We ran DFT-LDA on an arsenic-for-phosphorus substitution (next to 2 Ga and 2 In) in ordered In0.375Ga0.625P0.25Sb0.75 (space group Pmm2, No. 25) (1 out of 4) and found that its computed E_LUMO − E_HOMO is 0.000 eV.
We ran HSE06 hybrid DFT on neutral antisite antimony on the selenium sublattice (site 1 of 2) in Ge3Sb2Se2Te4 (space group Cm, No. 8) (supercell of 33 atoms) and found that its computed E_LUMO − E_HOMO is 0.000 eV.
We ran SCAN on an antimony-for-sulfur substitution in vysotskite (PdS) (space group P42/m, No. 84) (1 out of 16) and found that its computed E_LUMO − E_HOMO is 0.000 eV.
When a neutral vacancy on the antimony sublattice (site 1 of 4) in In2Al5Sb7 (indium aluminum antimonide) (space group Imm2, No. 44) (supercell of 28 atoms) is calculated with rMS-RPBEl, the computed E_LUMO − E_HOMO is 0.000 eV.
We ran DFT-LDA on AgFeF4 (silver iron fluoride) (space group Cmcm, No. 63) (remark: not the ground state) and found that its computed E_LUMO − E_HOMO is 0.083 eV.
We ran GGA-PBEsol on Se substituting for Te (site 2 of 2) in Cd5ZnS4Te2 (space group P3m1) (1 in 8) and found that its computed E_LUMO − E_HOMO is 0.000 eV.
We ran GGA-PBEsol on Ag2HgSe2SiTe2 (space group C2, No. 5) and found that its computed E_LUMO − E_HOMO is 0.122 eV.
We ran rev-vdW-DF2 on a neutral vacancy on the sulfur sublattice in ordered MoS0.5Se1.5 (space group P3m1, No. 156) (supercell of 24 atoms) and found that its computed E_LUMO − E_HOMO is 0.088 eV.
We ran GGA-PBEsol on Ga5AlSb6 (gallium aluminum antimonide) (space group Pm, No. 6) and found that its computed E_LUMO − E_HOMO is 0.152 eV.
We ran rVV10 on a neutral vacancy on the sulfur sublattice (site 3 of 3) in ordered MoS1.5Se0.5 (space group P-6m2, No. 187) (supercell of 36 atoms) and found that its computed E_LUMO − E_HOMO is 0.160 eV.
We ran HSE06 hybrid DFT on a silicon-for-nitrogen substitution (site 1 of 4) in ordered Hf0.5Ti2.5N2O3 (space group Cm, No. 8) (1 out of 12) and found that its computed E_LUMO − E_HOMO is 1.323 eV, its net spin magnetic moment per cell is 1 μ_B and its maximum spin magnetic moment on a single atom is 0.261 μ_B.
When Mg4NiB15 (space group Cm) (middle pair) is calculated with HSE06 hybrid DFT, the computed E_LUMO − E_HOMO is 0.000 eV.
When Hg3SeTe2 (space group P3m1, No. 156) is calculated with r2SCAN meta-GGA, the computed E_LUMO − E_HOMO is 0.000 eV.
We ran GW (G0W0@r2SCAN) on a tellurium-for-indium substitution (site 1 of 2) in monoclinic InO4V (space group C2/m, No. 12) (x_Te = 12.5%) and found that its computed E_LUMO − E_HOMO is 2.010 eV.
We ran HSE12 on neutral antisite arsenic on the indium sublattice (site 5 of 7) in ordered In0.875Ga0.125As0.625Sb0.375 (space group R3m, No. 160) (supercell of 48 atoms) and found that its computed E_LUMO − E_HOMO is 0.000 eV.
We ran revPBE0 on neutral antisite zirconium on the silver sublattice (site 1 of 2) in K2Ag2ZrS4 (potassium silver zirconium sulfide) (space group C2, No. 5) (supercell of 36 atoms) and found that its computed E_LUMO − E_HOMO is 1.778 eV, its net spin magnetic moment per cell is 1 μ_B and its maximum spin magnetic moment on a single atom is 0.183 μ_B.
When a chlorine-for-selenium substitution (site 2 of 4) in ordered W0.25Mo0.75Se2 (space group P-6m2, No. 187) (x_Cl = 12.5%) is calculated with DD-RSH-CAM (remark: doubtful: the moment doesn't fit the electron count, so bands are partly filled on this k-mesh), the computed E_LUMO − E_HOMO is 0.000 eV, the net spin magnetic moment per cell is 0.600 μ_B and the maximum spin magnetic moment on a single atom is 0.528 μ_B.
When LiCaUF8 (space group I-4) is calculated with MN15, the computed E_LUMO − E_HOMO is 6.247 eV and the maximum spin magnetic moment on a single atom is 0.989 μ_B.
We ran HSE06 hybrid DFT on an aluminum-for-molybdenum substitution in ordered W0.5Mo0.5S0.5Se1.5 (space group P-6m2, No. 187) (1 out of 6) and found that its computed E_LUMO − E_HOMO is 0.000 eV.
Measurements on GaTe (P63/mmc) find a smallest direct gap of 1.45 eV (film, optical transmission). When In substituting for Te in hexagonal GaTe (space group P63/mmc) (1 in 16) is calculated with HSE06+D3(BJ), the computed E_LUMO − E_HOMO is 0.000 eV and the computed maximum gap around the Fermi energy is 0.334 eV.
When a silicon-for-phosphorus substitution (site 5 of 5) in Al2In4P5Sb (space group P1, No. 1) (1 out of 10) is calculated with MS0, the computed E_LUMO − E_HOMO is 0.000 eV.
We ran GGA-PBEsol on an iron-for-scandium substitution in Sc4C3 (scandium carbide) (space group I-43d, No. 220) (1 out of 16) and found that its computed E_LUMO − E_HOMO is 0.000 eV.
When a sulfur-for-selenium substitution in CdSe (cadmium selenide) (space group Fm-3m, No. 225) (1 out of 27) is calculated with r2SCAN meta-GGA, the computed E_LUMO − E_HOMO is 0.044 eV.
When a cadmium-for-indium substitution in As7BGa5In (space group R3m, No. 160) (1 out of 4) is calculated with HSE06 hybrid DFT, the computed E_LUMO − E_HOMO is 0.000 eV.
When a tin-for-selenium substitution in 2H beta-GaSe (1 out of 16) is calculated with HSE06+D3(BJ), the computed E_LUMO − E_HOMO is 0.000 eV.
When a molybdenum-for-vanadium substitution in ScAgV2O7 (scandium silver vanadium oxide) (space group C2, No. 5) (1 out of 6) is calculated with DD-RSH-CAM, the computed E_LUMO − E_HOMO is 3.105 eV, the net spin magnetic moment per cell is 1 μ_B and the maximum spin magnetic moment on a single atom is 0.807 μ_B.
When the neutral germanium self-interstitial in GeSi2 (space group Pmna, No. 53) (supercell of 24 atoms) is calculated with HSE06 hybrid DFT, the computed E_LUMO − E_HOMO is 0.000 eV.
We ran DD-r2SCANH on a neutral F vacancy in CsNaPbF6 (space group P312) (27-atom cell) and found that its computed E_LUMO − E_HOMO is 4.944 eV, its net spin magnetic moment per cell is 1 μ_B and its maximum spin magnetic moment on a single atom is 0.209 μ_B.
When a tellurium-for-selenium substitution (3-fold site) in TiSe5 (titanium selenide) (space group Cmcm, No. 63) (x_Te = 3.33%) is calculated with HSE06+D3(BJ) (remark: doubtful: the k-points may have missed a band edge, or a crossing of bands), the computed E_LUMO − E_HOMO is 0.051 eV.
We ran r2SCAN+D4 on Ga6P5Sb (space group P3m1, No. 156) and found that its computed E_LUMO − E_HOMO is 0.000 eV.
When neutral antisite vanadium on the lanthanum sublattice in MgLa2VO6 (magnesium lanthanum vanadium oxide) (space group R-3, No. 148) (supercell of 30 atoms) is calculated with HSE06 hybrid DFT, the computed E_LUMO − E_HOMO is 2.416 eV, the net spin magnetic moment per cell is 5 μ_B and the maximum spin magnetic moment on a single atom is 1.875 μ_B.
We ran HISS on an iridium-for-silicon substitution in β-cristobalite O2Si (space group I-42d, No. 122) (1 out of 16) and found that its computed E_LUMO − E_HOMO is 3.779 eV, its net spin magnetic moment per cell is 3 μ_B and its maximum spin magnetic moment on a single atom is 1.578 μ_B.